* anticotunnite Li2O, -0.5% axial strain in the [010] direction: r2SCAN meta-GGA frequency of the lowest Γ-point optical mode (negative values denote imaginary frequencies) 159.8 1/cm, mean clamped-ion dielectric constant 2.867, n_avg (long-wavelength limit, mean over directions) 1.693; vs experiment: unstrained Li2O (Fm-3m): electronic permittivity 2.68 (infrared reflectivity); unstrained Li2O (cubic, Fm-3m): refractive index 1.644 (at 589 nm, 298 K)
* kesterite-type Cu2ZnSnS4, (001) in-plane biaxial strain of +2.4%: r2SCAN meta-GGA frequency of the lowest Γ-point optical mode (negative values denote imaginary frequencies) 75.33 1/cm